r2SCAN+D3(BJ) run on Zn₆S₂Se₃Te (P3m1) finished: theoretical Eg^dir = 0.821 eV
PBE0 run on ScZnAlC₂ (P4̄m2), at 1.5 GPa finished: theoretical Eg^dir = 2.167 eV
DFT-PBE run on ordered AlAs₀.₇₅Sb₀.₂₅ (R3m), (0001) plane strained biaxially by +1% finished: theoretical Eg^dir = 0.571 eV
hybrid DFT (HSE06) run on MoSeS (P-3m1), +1.2% biaxial strain in the (0001) plane finished: theoretical Eg^dir = 2.028 eV
AM05 run on BiSbTe₃, two-dimensional (2D) nanosheet finished: theoretical Eg^dir = 1.091 eV
GW (G0W0@LDA) run on PbBr2 (Cmce), -1% biaxial strain in the (001) plane finished: theoretical Eg^dir = 3.805 eV [experimental value: unstrained PbBr2 (Pnma): band gap = 4.1 eV (8 K, two-photon excitation spectroscopy)]
DFT (r2SCAN) run on YScInN₃ (P3m1), under +1.5% shear between [112̄0] and [11̄00] finished: theoretical Eg^dir = 2.386 eV
DFT (r2SCAN) run on La4PdZnO8 (C2/m) finished: theoretical Eg^dir = 1.572 eV
hybrid DFT (HSE06) run on CdPb₄Se₅ (I4̄m2) finished: theoretical Eg^dir = 1.328 eV
HSE06@PBE run on ZnCdIn₄Se₈ (C2) finished: theoretical Eg^dir = 1.632 eV
HSE06+D3(BJ) run on InAlO₃ (P6₃/mmc) finished: theoretical Eg^dir = 4.102 eV
r2SCAN+D3(BJ) run on TiSn₂S₅Se (P3m1), cell parameters taken from HfSn₂S₅Se finished: theoretical Eg^dir = 0.550 eV